Simulation summary

Q: What does r2SCAN+rVV10 give for a (010) slab of CuHgBeAlTe4 in Pc?
A: The surface energy σ is 0.36 J/m^2.

Q: What does r2SCAN give for PdPt4SiSb in P4/mmm?
A: The theoretical band gap Eg is 0.00 eV.

Q: What does r2SCAN give for a (010) slab of HgZn37MnPtTe40 in Pm (remark: on the second side of (010), next to Mn)?
A: The r²SCAN co-adsorption energy of adjacent H2 fragments is 1.56 eV.

Q: What does r2SCAN+rVV10 give for the (01-12) surface of K3Sc4Te8 in R-3m?
A: The surface energy σ is 0.42 J/m^2.

Q: What does LDA give for Zr3Ir4Si4 in Immm?
A: The incompressibility is 234 GPa.

Q: What does r2SCAN+rVV10 give for Li4Hg29Mn2Se32 in Cmm2 (remark: the magnetic order is undecided)?
A: The total magnetic moment per atom is 0.00 μB/atom.

Q: What does r2SCAN give for ZrGe2 in Cmmm?
A: The cell volume per atom is 18.4 Å³/atom.
In the lab, ZrGe2 (Cmcm) shows a volume of 17.78 Å³/atom (diffraction).

Q: What does optB86b-vdW give for BaCaSi in P4/nmm?
A: The cell volume per atom is 32.6 Å³/atom.